Computed values

beta-AlGaO3 by r²SCANh → calculated direct band gap 5.08 eV, calculated fundamental gap including spin–orbit effects 5.01 eV, crystallographic density Dx 4.93 g/cm³, formation energy with respect to competing phases 3 meV/atom; vs expt.: AlGaO3 (alloy, R-3c): band gap 6.45 eV (film, XPS energy-loss onset)
Ca2Ga2H2O8Si (No. 121) by HSE06 → calculated direct band gap 5.54 eV
Eu2ISb (No. 166) by HSE06 → calculated direct band gap 1.52 eV
CaCd2P2 (P-3m1) by r2SCAN → calculated direct band gap 1.34 eV; vs expt.: band gap 1.58 eV (powder, photoluminescence)
Ag2HgS3SnTe (No. 8) by HSE06 → calculated direct band gap 0.65 eV
Cu2HfSe5Sr2 (No. 12) by HSE06 → calculated direct band gap 1.05 eV
delafossite copper aluminum oxide (No. 166) by HSE06 → calculated direct band gap 3.98 eV
Ca3HgO4 (No. 59) by HSE06 → calculated direct band gap 2.90 eV
Ba2BiNbO6 (R-3) by r²SCANh → calculated direct band gap 3.11 eV, crystallographic density Dx 7.13 g/cm³; vs expt.: Ba2BiNbO6 (double perovskite, R-3): smallest direct gap 3.24 eV (film, UV-vis transmission and reflection)
As3Ga5Te3 (No. 7) by HSE06 → calculated direct band gap 0.41 eV
Ba2MnTiO5 (Ima2) by r²SCANh → calculated direct band gap 2.59 eV, crystallographic density Dx 5.81 g/cm³, formation energy with respect to competing phases 41 meV/atom
Ga2O5Sr2 (No. 61) by HSE06 → calculated direct band gap 4.83 eV, calculated fundamental gap including spin–orbit effects 4.83 eV, crystallographic density Dx 5.05 g/cm³, formation energy with respect to competing phases 8 meV/atom
O6Pd3Sr (No. 65) by HSE06 → calculated direct band gap 1.12 eV, calculated fundamental gap including spin–orbit effects 1.06 eV, crystallographic density Dx 7.03 g/cm³, formation energy with respect to competing phases 55 meV/atom
Ga4GeS4 (No. 205) by HSE06 → calculated direct band gap 2.97 eV
Gd3O12Sb5 (No. 217) by HSE06 → calculated direct band gap 4.26 eV
H3O2 (No. 15) by HSE06 → calculated direct band gap 6.49 eV
Be2CaN2 (No. 140) by HSE06 → calculated direct band gap 3.83 eV
CsCu3Se4Ti (No. 11) by HSE06 → calculated direct band gap 2.49 eV
AlTi2O5 (Cmcm) by HSEsol → calculated direct band gap 1.42 eV, crystallographic density Dx 3.95 g/cm³, formation energy with respect to competing phases 31 meV/atom
Lu2CdS4 (Fd-3m) by HSE06 → calculated direct band gap 2.15 eV, crystallographic density Dx 5.74 g/cm³, formation energy with respect to competing phases -22 meV/atom; vs expt.: band gap 2.5 eV (powder, 300 K, optical), density 5.85 g/cm³ (spinel)
F7Lu2Na (No. 35) by HSE06 → calculated direct band gap 8.52 eV
Ge4O9Ra (No. 150) by HSE06 → calculated direct band gap 5.02 eV, crystallographic density Dx 5.74 g/cm³, formation energy with respect to competing phases -50 meV/atom
Al2Ga4O9 (No. 12) by HSE06 → calculated direct band gap 4.83 eV, calculated fundamental gap including spin–orbit effects 4.79 eV
hexagonal barium titanate by HSE06 → calculated direct band gap 3.36 eV, calculated fundamental gap including spin–orbit effects 3.36 eV, crystallographic density Dx 5.92 g/cm³, formation energy with respect to competing phases 5 meV/atom; vs expt.: density 5.806 g/cm³ (hexagonal); BaTiO3 (P4mm): band gap 3.1 eV (single crystal); BaTiO3 (tetragonal, P4mm): smallest direct gap 3.13 eV (single crystal, 298 K, from k^2 extrapolation, optical absorption edge)